[PBE+D3(BJ)] thallium rubidium tin iodide TlRbSn₂I₆ (space group P4/mmm, #123) (remark: without LO-TO splitting): highest zone-center phonon frequency = 123 cm-1
[LDA] Zr₂HF (space group P-4m2, #115), at 6 GPa: calculated band gap = 0.00 eV
[MEAM (force field)] Fe₇Co₅Ni₂ intermetallic (space group Cmmm, #65): volume = 11.6 Å³/atom
[r²SCAN+rVV10] w-BN (space group P6₃mc, #186): volume = 5.9 Å³/atom; vs lab value: BN (F-43m): volume = 5.91 Å³/atom (diffraction)
[r2SCAN] PdNi intermetallic (space group Pmmn, #59): net magnetic moment = 0.56 μB/atom
[GW (G0W0 from PBE)] K2LiBiCl6 (space group P4/mmm): calculated smallest direct gap = 2.696 eV
[RPBE] TiSiC2 (space group P3m1) (remark: doubtful: it includes the strain energy of another functional's geometry): formation energy = -0.12 eV/atom
[SevenNet-l3i5 (machine-learned potential)] Cs₂Pt₃S₂Se₂ (space group Fmm2, #42), +1.5% uniaxial strain along [100]: energy relative to the unstrained cell = 0.588 meV/atom, uniaxial stress, positive in tension = 0.425 GPa
[PET-OMAD-S (machine-learned potential)] Cu3Au-type PdCu₃, +2% biaxial strain in the (111) plane, other dimensions held: energy relative to the unstrained cell = 11.20 meV/atom, mean in-plane stress, positive in tension = 6.805 GPa
[PBEsol] nickeline (NiAs), at 2.5 GPa: density of states within about 0.2 eV of the Fermi level = 0.572 states/eV per atom, mean Fermi velocity = 5.325 10⁵ m/s
[PET-OMat-S (machine-learned potential)] CoCu2Al2 (space group R3m), +2% biaxial strain in the (0001) plane: energy relative to the unstrained cell = 6.833 meV/atom, mean in-plane stress, positive in tension = 3.992 GPa
[RPBE+D3] Ga₂CS (space group R3m, #160): calculated band gap = 0.92 eV
[r2SCAN] Sc₂Se₂Te, sheet, +2.4% biaxial strain in its plane (remark: without LO-TO splitting): highest zone-center phonon frequency = 258 cm-1
[SevenNet-0 (machine-learned potential)] ordered ZnSe₀.₅Te₀.₅ (space group Pmn2₁, #31): shear modulus (Hill average) = 16.26 GPa, Young's modulus (Hill average) = 43.80 GPa, Poisson's ratio (Hill average) = 0.347, longitudinal speed of sound in a polycrystal = 3.627 km/s, transverse speed of sound in a polycrystal = 1.755 km/s, elastic Debye temperature = 196.9 K
[PET-OMAD-S (machine-learned potential)] Mo (space group Im-3m): shear modulus (Hill average) = 92.32 GPa, Young's modulus (Hill average) = 247.5 GPa, elastic constant C11 = 425.0 GPa, elastic constant C12 = 175.3 GPa, elastic constant C44 = 75.31 GPa, Poisson's ratio (Hill average) = 0.341; vs lab value: shear modulus = 125 GPa (polycrystal, 293 K), Young's modulus = 343 GPa (single crystal or bulk), C11 = 462 GPa (single crystal, 300 K), C12 = 176 GPa (bcc, single crystal, 298 K), C44 = 109 GPa (body-centered cubic, quoted earlier experiment), Poisson's ratio = 0.3 (bcc, 298 K)
[PBEsol] MoSe2, sheet, +2.4% uniaxial strain in its plane, at right angles to a shortest lattice vector: electron affinity = 3.93 eV
[r2SCAN] zinc-blende BP, -1.5% biaxial strain in the (111) plane: energy relative to the unstrained cell = 8.380 meV/atom, mean in-plane stress, positive in tension = -7.415 GPa
[LDA] Al4C2Sn (space group R3m): formation energy = 0.08 eV/atom
[r²SCANh] SrCd2As2 (space group P-3m1), +1% uniaxial strain along [1-100]: calculated band gap = 1.20 eV
[TPSS] C14 Laves phase NbFe₂ (space group P6₃/mmc, #194), -1.5% biaxial strain in the (0001) plane (remark: doubtful): calculated band gap = 0.00 eV
[PET-OMat-S (machine-learned potential)] Ga4InN5 (space group R-3m), -1% biaxial strain in the (0001) plane: energy relative to the unstrained cell = 3.074 meV/atom, mean in-plane stress, positive in tension = -4.840 GPa
[PBEsol] barium lead zirconium oxide BaPbZr₂O₆ (space group Amm2, #38): mean electron effective mass = 0.62 m_e
[PET-OMAD-S+D3(BJ) (machine-learned potential)] zinc tin oxide ZnSn₃O₄ (space group P4mm, #99), at 6 GPa: volume = 14.0 Å³/atom
[PBE] HfTi₅C₃N₃ (space group Pm, #6): volume = 10.3 Å³/atom
[PBEsol] ZrGe₂SiO₈ (space group C2, #5), C2 order with 50% unlike pairs: volume = 17.0 Å³/atom
[PBEsol] MnFeCoPd intermetallic (space group P4mm, #99): Drude plasma energy (along c) = 4.018 eV, resistivity times mean free path, ρλ (mean over directions) = 9.066 10⁻¹⁶ Ω m², resistivity times mean free path, ρλ (in the basal plane) = 8.538 10⁻¹⁶ Ω m², resistivity times mean free path, ρλ (along c) = 10.34 10⁻¹⁶ Ω m²
[PBEsol] Al4PSb3 (space group Pmm2), +1% biaxial strain in the (001) plane: energy relative to the unstrained cell = 1.414 meV/atom, mean in-plane stress, positive in tension = 0.856 GPa
[rev-vdW-DF2] GaBS₂ (space group P-6m2, #187), -2.4% biaxial strain in the (0001) plane: volume = 16.6 Å³/atom
[MS2] zirconium tin telluride ZrSnTe₄, sheet: density of states within about 0.2 eV of the Fermi level = 0.273 states/eV per atom
[PBE0] lutetium scandium tantalum oxide LuScTa₂O₈ (space group P2, #3): calculated band gap = 6.46 eV
[PBEsol] Ge4TeSe3 (space group R3m): volume = 23.0 Å³/atom
[rev-vdW-DF2] Ge₂C₃ (space group R3m, #160): formation energy = 0.76 eV/atom